{"compound": "C4H8O2", "space_group": "P-1, no. 2", "method": "r²SCAN+rVV10", "volume [Å³ per atom]": 8, "measured": "volume 9.13 Å³/atom (150 K, diffraction)"}
{"compound": "Y4PdGe3", "space_group": "Pmm2, no. 25", "method": "r²SCAN", "nearest neighbours (Ge–Ge) [Å]": 2.71, "nearest neighbours (Pd–Ge) [Å]": 2.72, "nearest neighbours (Y–Ge) [Å]": 2.96, "nearest neighbours (Y–Pd) [Å]": 2.97}
{"compound": "Mg2CrN3", "space_group": "Cmc2_1, no. 36", "method": "r²SCAN + SOC", "orbital moments (spins along b, Cr) [μB]": -0.010, "orbital moments (spins along c, Cr) [μB]": -0.011}
{"compound": "Ir2AgB2", "space_group": "I4/mmm, no. 139", "method": "r²SCAN", "permittivity at 633 nm (ε1)": 6.7, "permittivity at 633 nm (ε2)": 29}
{"compound": "K4SmNp3O12", "space_group": "P-1, no. 2", "method": "r²SCAN+U", "formation energy [eV per atom]": -2.9}
{"compound": "Ga3AlP4", "space_group": "I-42m, no. 121", "method": "r²SCAN", "elastic constant (C11) [GPa]": 141, "elastic constant (C12) [GPa]": 62.4, "elastic constant (C13) [GPa]": 62.4, "elastic constant (C33) [GPa]": 141, "elastic constant (C44) [GPa]": 71.2, "elastic constant (C66) [GPa]": 71.2}
{"compound": "CuPt3O8", "space_group": "R-3m, no. 166", "method": "r²SCAN+U+rVV10", "states at the Fermi level per eV per atom of its element (Cu 3d)": 0.006, "states at the Fermi level per eV per atom of its element (Pt 5d)": 0.015, "states at the Fermi level per eV per atom of its element (O 2p)": 0.008}
{"compound": "Y5Co2O12", "space_group": "P1, no. 1", "method": "r²SCAN+U", "electron mass (at 8° from [111]) [m_e]": 19}
{"compound": "SrCo2(AsO4)2", "space_group": "R-3", "method": "r²SCAN+U", "mean electron effective mass [electron masses]": 0.41}
{"compound": "Cu3Al", "space_group": "I4/mmm, no. 139", "method": "r²SCAN", "states at the Fermi level per eV per atom of its element (Cu 3d)": 0.089, "states at the Fermi level per eV per atom of its element (Al 3p)": 0.44}
{"compound": "Cs2KNbBr6", "space_group": "C2/m, no. 12", "method": "r²SCAN+rVV10", "site moments (Nb) [μB]": 1.35}
{"compound": "Mg8IrBi2", "space_group": "C2/m, no. 12", "method": "r²SCAN", "mean Bader charge (Mg) [e]": 1.39, "mean Bader charge (Ir) [e]": -6.18, "mean Bader charge (Bi) [e]": -2.49}
{"compound": "CdIn2F4", "space_group": "I4/mmm", "method": "r²SCAN+rVV10", "electron mass (in the ab plane) [m_e]": 0.21, "electron mass (along c) [m_e]": 1.2}
{"compound": "Zr2V3Mo", "space_group": "R-3m, no. 166", "method": "r²SCAN", "mean interband ε2 from 800 to 2500 nm": 51}
{"compound": "YAlTe2", "space_group": "Pm, no. 6", "method": "r²SCAN+rVV10", "elastic constant (C46) [GPa]": 2.0}
{"compound": "LaZn4", "space_group": "Cmcm, no. 63", "method": "r²SCAN", "colour CIELAB (L*)": 80, "colour CIELAB (a*)": 1, "colour CIELAB (b*)": -1, "colour CIELAB (C*)": 1}